Computed values

Zn2GaMg (C2/m, No. 12) was studied in HSE06, where its calculated energy gap equals 0.00 eV.
WB2 (R-3m, No. 166) was studied in HSE06, where its atomic volume equals 9.5 Å3/atom. Experimentally, WB2 (P6/mmm) has a volume of 8.03 Å³/atom (diffraction).
Within r2SCAN, V5Pd (P4/mmm, No. 123) (remark: doubtful: two programs disagree under PBEsol) is found to have an index of refraction at 589 nm of 3.105, an optical constant k at λ = 589 nm of 3.720 and an optical constant k at λ = 193 nm of 2.326.
Within r2SCAN+rVV10, HfNbS2Te2 (P3m1, No. 156) is found to have a bulk modulus of 34 GPa.
InBiTe2 (R-3m, No. 166) was studied in PET-OMAD-S+D3(BJ) (machine-learned potential), where its atomic volume equals 30.0 Å3/atom.
MnFeCo (Cmmm) (1 + 1 superlattice) was studied in PBEsol, where its mean interatomic distance between cobalt and its 8 nearest neighbouring atoms equals 2.415 Å.
Ti2FeCoNi2GaAl (Pmm2, No. 25) ((1+1) SL) was studied in SevenNet-0 (machine-learned potential), where its atomic volume equals 12.5 Å3/atom.
CuInSeS (Pmm2, No. 25) ((1+1) SL) was studied in HSE06, where its hole conductivity effective mass (directional harmonic mean) equals 0.366 mₑ.
V3Mo3RhGa (R3) (1 + 1 superlattice) was studied in PBEsol, where its formation energy per atom equals -0.20 eV/atom.
Within r2SCAN, ordered V2CSn0.5Ge0.5 (P-3m1, No. 164) ((2+2) SL) is found to have a N(E) within ~0.4 eV of EF of 0.682 states/eV per atom.
cubic SrTiO3 (Pm-3m) was studied in SOGGA, where its calculated energy gap equals 1.81 eV. In the lab, SrTiO3 (Pm-3m) shows a band gap of 3.2 eV (bulk).
cubic CdSe (F-43m, No. 216) was studied in CHGNet 0.3.0 (machine-learned potential), where its bulk modulus equals 50 GPa. Experimentally, CdSe (P63mc) has a bulk modulus of 55 GPa.
ordered Ta1.5Nb1.5Te (R32, No. 155) ((1+1) SL) was studied in HSE06, where its formation energy per atom equals -0.18 eV/atom.
Within BEEF-vdW, Hf2Zr2C (P4/mmm, No. 123) ((1+1) SL) is found to have a N(E) within ~0.4 eV of EF of 1.110 states/eV per atom.
Within vdW-DF-cx, C15 TiCo2 (Fd-3m, No. 227) is found to have a N(E) within ~0.4 eV of EF of 1.408 states/eV per atom.
Within r2SCAN, Nb4Mn3Fe (Pmmm, No. 47) is found to have a N(E) within ~0.4 eV of EF of 0.526 states/eV per atom, a spin polarization near the Fermi level of 28.61 % and a largest on-site spin moment of 1.665 Bohr magnetons.
A 2D sheet of Ni2AsSe2 (two monolayers stacked with a 180° twist, selenium above selenium) was studied in LDA, where its N(E) within ~0.2 eV of EF equals 0.550 states/eV per atom.
Within LDA, NbS2 (R-3m, No. 166) is found to have a N(E) within ~0.4 eV of EF of 0.532 states/eV per atom.
Ti2Cu5Ni5 (Pmma, No. 51) ((2+2) SL) was studied in PBEsol, where its atomic volume equals 11.5 Å3/atom.
YTi2Co (P21/m) was studied in r2SCAN, where its N(E) within ~0.4 eV of EF equals 1.203 states/eV per atom.
NbSeS (R3m, No. 160) ((1+1) SL) was studied in r2SCAN+D3(BJ), where its bulk modulus equals 51 GPa.
PdPtAuZn (P4/mmm, No. 123) ((1+1) SL) was studied in PBEsol, where its formation energy per atom equals -0.29 eV/atom.
A15 Mo3Ga (Pm-3n) was studied in PBEsol, where its calculated energy gap equals 0.00 eV. Measurements on it find a band gap of 0 eV (a metal, no gap).
KGdSeS (P2/m, No. 10) was studied in PBEsol, where its net magnetic moment μ equals 1.75 Bohr magnetons per atom.
O1-NiO2 (P-3m1) was studied in r2SCAN+rVV10, where its CBM effective mass equals 0.81 mₑ.
Within PBEsol, Hf2Au2InGa (R3m) (2 + 2 superlattice) is found to have a calculated energy gap of 0.41 eV.
La2MnRh2 (Immm, No. 71) was studied in PET-OMat-S (machine-learned potential), where its Hill-averaged shear modulus GH equals 18.48 GPa, its polycrystalline Young's modulus (Hill) equals 51.04 GPa, its largest normal-mode wavenumber at the simulation cell's Brillouin-zone center equals 201.3 1/cm, its VRH Poisson's ratio equals 0.381, its polycrystalline longitudinal elastic wave velocity vl equals 3.450 km s⁻¹ and its transverse elastic wave velocity in the polycrystal equals 1.514 km s⁻¹.
CdAs2 (I4122) was studied in LDA, where its calculated energy gap equals 0.23 eV. In experiments on CdAs2 (I4122), the band gap is 1.0 eV (approximate value, crystalline).
Sc3InSe3S3 (R3, No. 146) ((2+2) SL) was studied in PET-OMat-S (machine-learned potential), where its atomic volume equals 23.4 Å3/atom.
PbMgSeTe (P63mc, No. 186) was studied in HSE06, where its hole conductivity effective mass (directional harmonic mean) equals 0.527 mₑ.
Within r2SCAN, LaYIr2As2 (Pmm2, No. 25) ((2+2) SL) is found to have a N(E) within ~0.4 eV of EF of 0.536 states/eV per atom.
CoPd2InSb (P-6m2, No. 187) was studied in LDA (remark: doubtful), where its largest on-site spin moment equals 0.101 Bohr magnetons.